[r2SCAN ΔSCF] monoclinic ZrO₂, Ge_Zr–Oᵢ complex, charge +2, on the O site with 3 Zr at 2.05 to 2.16 Å, atom: Zr with 8 O at 2.06 to 2.34 Å, 2.3 Å from the defect (remark: such values missed their lab check, which had only other elements): ΔBE(Zr 3d) vs. defect-free bulk = 0.53 eV, initial-state component of the zirconium 3d XPS chemical shift, referenced to the defect-free host = 0.60 eV, ΔE_B(Zr 3d) due to final-state effects (vs. the pristine host) = -0.07 eV
[transition-state theory on RPBE//r2SCAN+rVV10] silicon (100)-(2×1) with a single hydrogen on each dimer atom, etch step (*Si)2(*SiH)SiH + H2(g) → (*Si)(*SiH)SiH2 + *SiH (H2 breaking the Si-Si back bond), simulation cell with a 1.18 nm² cross-section parallel to the surface (remark: r2SCAN+rVV10 missed its lab check on barriers): log10 of the gas-surface reaction rate per open site in s⁻¹ at 1 Torr and 25 °C, gas phase as the initial state = -40.7, log10 of the gas-surface reaction rate per open site in s⁻¹ at 1 Torr and 250 °C, gas phase as the initial state = -21.5, log10 of the gas-surface reaction rate per open site in s⁻¹ at 1 Torr and 600 °C, gas phase as the initial state = -11.3
[ωB97M-V/C-PCM//B3LYP-D4] Si–H bond cleavage in the silicon cluster model SiH(SiH₃)₂-H by OH⁻ in aqueous solution, 3 additional explicit H₂O, etchant at 1 mol L⁻¹, associative reaction path (remark: this method missed its lab check; in ωB97M-V/SMD it lies below a neighboring minimum, so is no barrier from that side): Gibbs free energy change at 25 °C from the isolated reactants to the third transition state (transfer of hydrogen) = 55.7 kJ/mol
[rev-vdW-DF2//r2SCAN+rVV10] methylated amorphous SiO2 (a model of SiOCH), with 2.8 Si-CH3 and 1.4 OH per nm², reaction OH* + OctSH → C8H17S* + H2O (OctSH = 1-octanethiol), 2.90 nm² cell (remark: not checked against measurements; one patch of a glass that a learned potential made; the slab may have a lower form): reaction energy before product desorption, relative to the separated reactants = -0.01 eV, ΔE_r for non-interacting reactants going to non-interacting products = 0.12 eV, ΔE_des (gaseous product) = 0.13 eV
[r2SCAN+rVV10] silicon-doped wurtzite AlN (6.25% of the cation sites) with 2.08% compensating cation vacancies, film orientation (0001), +1% biaxial strain, Al₄₄Si₃N₄₈ simulation cell, one quasi-random structure (remark: this method missed its lab check): high-frequency relative permittivity ε_∞ perpendicular to c = 4.23, ε_∞ parallel to c = 4.39
[ωB97M-V/SMD//B3LYP-D4] Si–O bond cleavage in Si(OH)F₂-OSiH₃ (a cluster model of SiO₂) by NH₂O⁻ in aqueous solution, 3 additional explicit H₂O, etchant at 1 mol L⁻¹, associative reaction path (remark: this method missed its lab check): electronic energy change from the isolated reactants to the product complex = -111.8 kJ/mol
[DFT-r2SCAN] an extra Mg atom in amorphous TiN, relaxed from the largest voids, mean over sites (remark: this method missed its lab check; a learned potential made the glass; single hops understate the barrier to diffusion): energy barrier of the most facile single hop = 1.80 eV, solution energy at the transition state of the lowest-barrier hop (bulk Mg reference) = 1.94 eV
[B2GP-PLYP-D3(BJ)//ωB97X-D3(BJ)] gaseous ZrCp(NH2)⁻, doublet, anion of: amido(cyclopentadienyl)zirconium (remark: a ground state's spin is unsure; spin-contaminated): electronic spin-state splitting E_quartet − E_doublet = 0.01 eV
[DFT (LDA)] B1 MgO with 1 substitutional Be on the Mg sublattice per 16-formula-unit supercell, (001) film at -1% biaxial strain, space group Cm, pseudocubic axes a ≤ b, single domain at 0 K and fixed strain (remark: not checked against measurements; r2SCAN+rVV10 misses the rise in permittivity seen in real (Be,Mg)O films): out-of-plane ε_r between E = −1 and +1 MV/cm = 10.8, electric-field-induced polarisation at 1 MV/cm along the stiffer of the two film-normal directions = 0.87 μC/cm², energy-storage density W at 1 MV/cm normal to the film in the stiffer sense = 0.43 J/cm³
[rev-vdW-DF2 on r2SCAN+rVV10 geometries] isolated Cd atom on a suspended pristine 1T-SnS₂ monolayer (remark: the same calculation in r2SCAN+rVV10 missed its lab check): E_b at the lowest-energy site, relative to the free atom (positive = bound) = 0.92 eV, E_TS − E_free atom for penetration through the sheet = 1.87 eV
[a collision-limit estimate on CCSD(T)//PBE0-D3(BJ) with Lindemann falloff] gas-phase reaction Al(N(CH3)2)(CH3)2 → Al(CH3N)(CH3)2 + CH3 (remark: not checked against measurements): lg(k_upper / s⁻¹) at 300 °C, 100 Pa of N₂ = -13.6
[r2SCAN+rVV10] freestanding Hf₀.₅Zr₀.₅O₂ membrane with (001) faces and 6 cation layers, derived from the polar oIII polymorph (Pca2_1), polar axis c, Hf and Zr in alternate planes, with 1 × (O added as a peroxide) on each face per 26 Å² cell, faces named by its polarization as cut (remark: not checked against measurements; the film left that phase as it relaxed, and what it became depends on the search): mean bond length of peroxide O bound to 2 cations (at the polarization's negative face) = 2.20 Å, mean Bader charge of peroxide O bound to 2 cations (at the polarization's negative face) = -0.69 e
[HSE06 on r2SCAN geometries] amorphous 2:1:2 indium-gallium-zinc oxide, In atom (bonded to 5 O; to 6 O without the defect; 2.54 Å from the defect) at an O vacancy (charge 0; the missing O was bonded to 3 In; nearest metals In at 1.8 Å, In at 1.9 Å, In at 2.5 Å, In at 3.2 Å and Zn at 3.5 Å) (remark: such values missed their lab check, which had only other elements; a learned potential made the glass): QCC C_Q for In-115 = -333 MHz
[optB88-vdW//rev-vdW-DF2] TiSi₂(111) (Fddd), outer planes as cut: Si/Si/Si/Si at depths of 0.0/0.9/1.2/2.2 Å, axes: 4.8 × 8.3 × 8.5 Å (remark: not checked against measurements): work function φ = 4.7 eV [experiment: TiSi2 (Fddd): work function = 4.53 eV (photoemission in ultrahigh vacuum)]
[DFT-r2SCAN] rutile SnO₂, N_O–v_O complex, minimum-energy configuration at every charge state (remark: the supercell may bias an open shell's anisotropy; not checked against measurements): lowest principal value of the defect elastic dipole, q = +2, Fermi energy at the valence-band maximum (expansion positive) = -4.7 eV, P_2 (principal elastic dipole components ordered P_1 ≤ P_2 ≤ P_3, positive = expansive), q = +2, E_F = E_VBM = 10.2 eV, largest principal value of the elastic dipole tensor in charge state +2 with the Fermi level at the VBM (positive for lattice expansion) = 11.7 eV
[scalar-relativistic PBE0] isolated system of one neutral chromium atom and one neutral mercury atom, lowest potential curve found, separated-atom asymptote set to zero (remark: not checked against measurements): interaction energy at a separation of 2.2 Å = 1.097 eV, interaction energy at a separation of 2.4 Å = 0.237 eV, interaction energy at a separation of 2.6 Å = -0.105 eV
[RPBE ΔSCF on r2SCAN+rVV10 geometries] clean NiAl(110), surface Al atom (bonded to 6 Ni and 4 Al, and to W of the adsorbate; 0.1 Å above the adsorbate-free surface's top heavy atom) beside reacted W(CO)6 (split into C5O5W (on Al and Ni) and CO (on Ni)), areal coverage of 1.08 per square nanometer (remark: its lab check passed, but had no case like this; other products may be lower): Al 2p3/2 relative binding energy (substrate line set to zero) = -0.02 eV
[r2SCAN+rVV10] free-standing (0001) film of 5 cation layers cut from layered hexagonal (P63/mmc) AlN, 3.3 x 3.3 x 4.1 Å reference cell for hkl, uncovered surfaces (remark: not checked against measurements): cation sublattice layer spacing L1–L2 (L1 at the surface, both faces averaged) = 2.002 Å, cation sublattice layer spacing L2–L3 (L1 at the surface, both faces averaged) = 2.071 Å
[DFT-r2SCAN] amorphous In-Ga oxide (In:Ga = 3:1), O atom (neighbours In at 2.00 Å (which has 5 O), In at 2.03 Å (5 O), In at 2.24 Å (6 O), In at 2.62 Å (6 O); 2.72 Å from the defect) at an O vacancy holding one H (charge +1; as H on metal; the missing O was bonded to 3 In; nearest metals In at 2.0 Å, In at 2.1 Å, In at 2.2 Å, In at 3.7 Å and In at 3.7 Å) (remark: such values missed their lab check; a learned potential made the glass): ¹⁷O quadrupolar coupling constant C_Q = 4.16 MHz, EFG asymmetry parameter η = 0.18
[harmonic transition-state theory on optB88-vdW//rev-vdW-DF2] the reaction Rh(acac)(cod)* → Rh(CH3C(O)CHC(CH2)O)(cod)* + H* on Rh(111) precovered with 1.3 acac per nm², 1.57 nm² cell, acac: acetylacetonate, cod: 1,5-cyclooctadiene (remark: the same calculation in rev-vdW-DF2 missed its lab check on clean surfaces' barriers; any barrier to entering the layer is left out; may be too fast, as any rise to the separated fragments isn't counted): log10(reaction probability per collision from the gas) at 300 °C, site blocking by the layer ignored = 0.0
[r2SCAN-D4//ωB97X-D3(BJ)] gas-phase electron-impact dissociative ionization e + AuCl(CO) → Au(CO)⁺ + Cl + 2e (remark: not checked against measurements): thermochemical reaction threshold ΔE(0 K) = 12.58 eV
[HSE06 on r2SCAN geometries] amorphous In-Zn mixed oxide with a molar In-to-Zn ratio of 1:1, O atom (bonded to 1 In and 3 Zn; 3.68 Å from the defect) at interstitial H (charge +1; as a hydroxyl; nearest metals Zn at 2.2 Å, Zn at 2.3 Å, In at 2.4 Å, Zn at 2.8 Å and In at 2.9 Å) (remark: such values missed their lab check; a learned potential made the glass): ¹⁷O quadrupolar coupling constant C_Q = 3.38 MHz
[ωB97M-V//ωB97X-D3(BJ)] gaseous TeHEt, name: ethylhydridotellurium: ΔE for cation relaxation from the neutral equilibrium structure = -0.02 eV
[r2SCAN ΔSCF on r2SCAN+rVV10 geometries] clean MgO(100), Si atom (bonded to 4 F, and to O of the surface) of intact adsorbed SiF4, areal coverage of 0.71 per square nanometer (remark: its lab check passed, but had no case like this): BE(Si 2p3/2) relative to E_vac of the surface prior to adsorption (single-line experimental calibration) = 108.87 eV